Simulation summary

formula; space group; system; theory; atomic volume [Å^3/atom]; measured
tetragonal ordered ZnS₀.₂₅Se₀.₇₅; I4̄2m, no. 121; uniaxially strained by -1% along [001]; Stillinger-Weber (force field); 22; -
CrSiTe3; R-3; -; PET-OMat-S+D3(BJ) (machine-learned potential); 26; -
LaZnGa; P4/nmm; -; PET-OMAD-S (machine-learned potential); 22; -
GaN; -; -; SOGGA; 11; volume = 11.52 Å³/atom (diffraction)